Compound  Space group  System  experiment  Theory  Remark  Result
Pd2Pt5Fe5  -  thin (100)-oriented layer, ≈12-Å-thick layer with the outermost Fe substituted by Mn, indices in the ordered crystal's lattice basis  -  PBEsol  -  net magnetic moment 1.50 μB/atom
AlPt2Co3  -  thin (110)-oriented layer, ~8 Å thick ({110} of the parent tetragonal lattice), outermost Al replaced by Mn  -  PBEsol  -  net magnetic moment 1.14 μB/atom
TiSnO3  Pm  -  TiSnO3 (R-3): band gap = 1.82 eV (powder, diffuse reflectance)  PBEsol  -  computed widest gap near the Fermi level 0.880 eV; computed gap between filled and empty levels 0.880 eV
wolframite-type MoNiO4  -  -  MoNiO4 (C2/m): ordered moment = 1.62 μB (for Ni, 1.5 K, neutron powder diffraction)  AM05  -  largest spin moment on one atom 1.468 μB
PdRuLa2(110) slab  Fm-3m  5.0 Å thick  -  HSE06  -  computed band gap 0.00 eV
InBaLiCl6(11-20) slab  P312  13.1 Å thick  -  r2SCAN+SOC  -  electron affinity 3.91 eV
Co2YSi2  I4/mmm  Ge(Si) defect, 10% Ge doping  -  PBEsol  -  density of states within about 0.4 eV of the Fermi level 0.605 states/eV per atom
MoCr  Cmmm  -  -  TASK  -  density of states within about 0.2 eV of the Fermi level 0.657 states/eV per atom; mean Fermi velocity 6.348 10⁵ m/s
Sc2SiS  R-3m  -  -  PET-OMat-S (machine-learned potential)  without LO-TO splitting  highest zone-center phonon frequency 364 cm-1
OsRb2O4(101) slab  I-42m  15.2 Å thick  -  HSE06  -  computed smallest direct gap 2.463 eV
Ga2Ni4La3  C2/m  -  -  SOGGA  -  computed band gap 0.00 eV
CdPb2STe2(11-20) slab  P-3m1  8.7 Å thick  -  LDA  -  ionization energy 4.97 eV
HfGe2(0001) slab  P6_222  16.3 Å thick  -  r2SCAN  -  mean distance to the nearest neighbour 2.741 Å; distance between the film's outermost nuclei 14.04 Å; shortest distance between two atoms 2.720 Å
ScSbSe2Te  Cm  -  -  PET-OMat-S+D3(BJ) (machine-learned potential)  -  lowest optical phonon at the zone centre (negative if imaginary) 50.60 cm⁻¹
Y5Pt2Ag  I4/mcm  neutral Pt vacancy, 32-atom cell  -  PBEsol  doubtful: it relaxed to a cell whose proportions differ from the given one's by over 8%  density of states within about 0.4 eV of the Fermi level 1.093 states/eV per atom
LaNi4Cu  F-43m  Cd substituting for Cu, 1 in 4  -  LDA  -  density of states within about 0.4 eV of the Fermi level 1.008 states/eV per atom
Hf3Si  I4/mmm  -  -  optPBE-vdW  -  density of states within about 0.4 eV of the Fermi level 0.864 states/eV per atom
Be3CdTe4  I-42m  -  -  PET-MAD-S 1.6 (machine-learned potential)  -  formation energy -0.47 eV/atom
Al4InSc3N8  Cm  In(Sc)[0] defect (site 3 of 3), 32-atom cell, chemical potentials of the pure elements  -  PET-OMat-S (machine-learned potential)  -  formation energy 4.90 eV
Al3NiTi12  P4/mmm  Cd(Al) defect (site 2 of 2), substituted fraction x = 1/6  -  PBEsol  -  substitution energy 1.08 eV
Al10As5P3Sb2  Pm  -  -  r2SCAN-L  doubtful: it includes the strain energy of another functional's geometry  formation energy -0.22 eV/atom
Zr2HfCN2(110) slab  I4/mmm  11.4 Å thick  -  r2SCAN+rVV10  -  density of states within about 0.2 eV of the Fermi level 0.255 states/eV per atom
reidite (ZrSiO4)  -  Br(O) defect, substituted fraction x = 1/16  -  MACE-MPA-0 (machine-learned potential)  -  substitution energy 5.38 eV
PtTa2S6  C2/m  -  -  rev-vdW-DF2  -  volume 19.3 Å³/atom